First-principles data

1. CoBr2, sheet: LDA (remark: doubtful) work function 4.90 eV
2. NiPtFe6 in P4/mmm, No. 123: PET-OMat-S (machine-learned potential) (remark: doubtful: it relaxed to a cell whose proportions differ from the given one's by over 8%) Voigt–Reuss–Hill shear modulus 49.08 GPa, VRH Young's modulus 131.4 GPa, C11 187.9 GPa, C12 84.93 GPa, C13 129.2 GPa, C33 159.5 GPa
3. Ag3Ti in Pm-3m, No. 221: PBE C12 88.35 GPa, C44 39.11 GPa, polycrystalline Poisson's ratio ν (Hill average) 0.400
4. TiBaO3 in Amm2, No. 38, -2.4% biaxial (001) strain at constant perpendicular cell length: PBE theoretical energy gap 2.03 eV; vs experimental value: unstrained TiBaO3 (P4mm): band gap = 3.05 eV (ceramic, 298 K)
5. Cs2LiVO4 in Cmc21, +2% biaxial strain in the (001) plane: PBEsol lattice parameter a 6.119 angstrom, b-axis lattice constant 12.37 angstrom, cell length c 8.053 angstrom, volumetric mass density 4.226 g/cm³, mean nearest-neighbour distance 2.075 angstrom, shortest Li–neighbor distance in the first coordination shell 1.924 angstrom; vs experimental value: Cs2LiVO4 (Cmc21): a = 6.105, b = 12.226, c = 8.155 Å (on the paper's own axes)
6. V3CrHgO10 in C2/m, No. 12: PBE+U average volume per atom 13.9 Å³/atom
7. CuAsSe2 in I-42d: PBE (remark: doubtful: it includes the strain energy of another functional's geometry) ΔEf 0.01 eV per atom; vs experimental value: CuAsSe2 (phase not stated): formation enthalpy = -73.8 kJ/mol (298 K, EMF)
8. GaIn2P3 in P3m1, No. 156, +2% equibiaxial strain in (0001): HSE06@PBE (remark: doubtful: a single step from semilocal orbitals may not be sound here) theoretical smallest direct gap 0.807 eV
9. GaIn3O6 in R3, No. 146: PBE theoretical energy gap 1.14 eV
10. Hf3S2Se2Te2, sheet, under an in-plane biaxial strain of +1%: PBEsol E(ε) − E(0) 1.601 meV/atom, avg. in-plane σ2D (tension > 0) 0.707 N/m
11. Fe21Gd2B6 in Fm-3m, No. 225: PBE+U ΔEf -0.14 eV per atom
12. Ga3InAs4 in P3m1, No. 156: PET-OMat-S (machine-learned potential) average volume per atom 25.3 Å³/atom